{"formula": "HfWSi", "sg": "Pnma, #62", "xc": "r2SCAN", "net magnetic moment μ [μB per atom]": 0.00}
{"formula": "CaAg2", "sg": "I4/mmm, #139", "xc": "r2SCAN", "heat of formation [eV atom⁻¹]": -0.21, "measured": "CaAg2 (Imma): formation enthalpy = -72 kJ/mol (by solution calorimetry)"}
{"formula": "Ba2SrHg2", "sg": "I4/mmm, #139", "xc": "r²SCAN+rVV10", "net magnetic moment μ [μB per atom]": 0.00}
{"formula": "Ca2Ag2I", "sg": "R-3m, #166", "xc": "r²SCAN+rVV10", "width of the hyperbolic energy window [eV]": 0.70, "C*": 15, "L* colour parameter": 75, "a*": -1, "b* value": 15, "lowest of the three principal plasma energies [eV]": 1.94}
{"formula": "Cs2PbF6", "sg": "P-3m1, #164", "xc": "HSE06", "volume [Å^3/atom]": 20.8}
{"formula": "Li3Au3GeSb2", "sg": "Imm2, #44", "xc": "r2SCAN", "mass density [g cm⁻³]": 8.54, "energy relative to competing phases [meV/atom]": 39, "cohesive energy per atom [eV atom⁻¹]": 3.09, "electronic DOS g(E_F) [per eV per atom]": 0.37}
{"formula": "SrSb2SeF", "sg": "C2/m, #12", "xc": "r²SCAN+rVV10", "mass density [g cm⁻³]": 5.63, "energy relative to competing phases [meV/atom]": 21, "cohesive energy per atom [eV atom⁻¹]": 4.00, "electronic DOS g(E_F) [per eV per atom]": 0.01}
{"formula": "LuMgNiIn4", "sg": "P4/mmm, #123", "xc": "PBEsol", "ρ(300 K) [micro-ohm cm]": 11.0}
{"formula": "TiOBr2", "sg": "Imm2, #44", "case": "gap: HSE06, wavelength: 589, thickness: 500", "xc": "r2SCAN", "calculated Kane energy E_P of the lowest direct interband transition [eV]": 0.02}
{"formula": "LiBiTe2", "sg": "P-3m1, #164", "xc": "r2SCAN", "DOS effective mass of electrons m_de [m₀]": 0.25, "r2SCAN electron effective mass m_n* (minimum over directions) [m₀]": 0.14, "r2SCAN electron effective mass along the heaviest direction [m₀]": 1.05, "splitting between the lowest and next conduction bands at the conduction band minimum [eV]": 0.48, "density of states effective mass of holes m_dh [m₀]": 2.24, "smallest principal effective mass of holes [m₀]": 0.43}
{"formula": "NbW2HSe6", "sg": "Cm", "xc": "optB86b-vdW", "mass density [g cm⁻³]": 8.10, "energy relative to competing phases [meV/atom]": 25}
{"formula": "Na2PtH4", "sg": "I4/mmm, #139", "case": "temperature: 600, bands: hse06, doping: 20", "xc": "Boltzmann transport at a constant relaxation time (r²SCAN's bands fitted to HSE06's, with spin-orbit coupling)", "Seebeck coefficient at 600 K and an electron concentration of 10²⁰ cm⁻³ in the constant relaxation time approximation [uV/K]": -132, "transport effective mass of electrons for n = 10²⁰ cm⁻³ at 600 K [m₀]": 0.54, "Fermi surface complexity factor at 600 K for an electron concentration of 10²⁰ cm⁻³": 1.0, "power factor S²σ at optimal electron doping at 600 K for a relaxation time of 10 fs [μW/(cm K²)]": 9.1, "n-type PF_max (best axis, 600 K, τ = 10 fs) [μW/(cm K²)]": 12.5, "n-type power factor anisotropy at 600 K (best-axis peak over worst-axis value at the same doping)": 1.7}
{"formula": "LiBeB3N4", "sg": "R3m", "xc": "PBE", "heat of formation [eV atom⁻¹]": -1.09}
{"formula": "ThRuTe", "sg": "F-43m, #216", "xc": "r2SCAN", "mass density [g cm⁻³]": 10.26, "energy relative to competing phases [meV/atom]": 95, "cohesive energy per atom [eV atom⁻¹]": 5.68}
{"formula": "LiTiN3", "sg": "C2/m, #12", "xc": "r2SCAN", "volume [Å^3/atom]": 9.6}
{"formula": "K3CuAu2As2", "sg": "C2/m, #12", "case": "gap: HSE06, wavelength: 589, thickness: 500", "xc": "r²SCAN with spin-orbit coupling, by independent particles and with the shift to HSE06's gap, at long wavelengths", "static refractive index (independent-particle approximation with spin-orbit coupling)": 2.94, "static birefringence Δn (IPA, with SOC)": 0.446}
{"formula": "tetragonal KN3", "case": "temperature: 300, bands: hse06, carriers: holes, doping: 19", "xc": "AMSET (r²SCAN's bands fitted to HSE06's, with spin-orbit coupling)", "hole mobility at 300 K (AMSET) [cm²/(V s)]": 2, "hole drift mobility along the second-best axis at T = 300 K from AMSET [cm²/(V s)]": 2, "relative contribution of polar optical phonons to hole scattering in the pure crystal at 300 K [%]": 99, "1/τ_POP (holes, pure crystal, 300 K) [per ps]": 587.7, "μ_h (p = 10¹⁹ cm⁻³, 300 K, AMSET) [cm²/(V s)]": 2, "σ (p = 10¹⁹ cm⁻³, 300 K, AMSET) [S/cm]": 4}
{"formula": "ScTe", "sg": "Fm-3m", "xc": "r²SCAN+rVV10", "net magnetic moment μ [μB per atom]": 0.00}
{"formula": "chalcopyrite CdGeP2", "sg": "I-42d, #122", "case": "gap: HSE06, wavelength: 589, thickness: 500", "xc": "an independent-particle absorption spectrum (r²SCAN, shifted to HSE06's gap)", "calculated absorption onset relative to the band gap [eV]": 0.20, "589 nm refractive index": 3.77, "birefringence value (Δn) at λ = 589 nm": 0.031, "measured": "refractive index = 3.15 (chalcopyrite, at 10600 nm), size of the birefringence = 0.0551 (at 850 nm, optically positive, prism)"}
{"formula": "Sc4Au3In", "sg": "Im-3m, #229", "xc": "r2SCAN", "mass density [g cm⁻³]": 9.14, "energy relative to competing phases [meV/atom]": 35, "electronic DOS g(E_F) [per eV per atom]": 0.40}
{"formula": "2H-NbSe2", "xc": "r2SCAN", "volume [Å^3/atom]": 23.5, "measured": "volume = 21.44 Å³/atom (diffraction)"}
{"formula": "Cs6CdTe4", "sg": "P63mc", "xc": "r²SCAN+rVV10", "net magnetic moment μ [μB per atom]": 0.00}
{"formula": "Ba2TiSnO6", "sg": "P4mm, #99", "xc": "G0W0 from r²SCAN", "calculated target G0W0 bandgap for the scissors-shifted spectrum [eV]": 4.51, "calculated G0W0 band gap [eV]": 4.51}
{"formula": "CaMn2As2", "sg": "P-3m1, #164", "case": "start: r²SCAN", "xc": "DFT (r²SCAN)", "r²SCAN bandgap before the G₀W₀ correction [eV]": 0.38}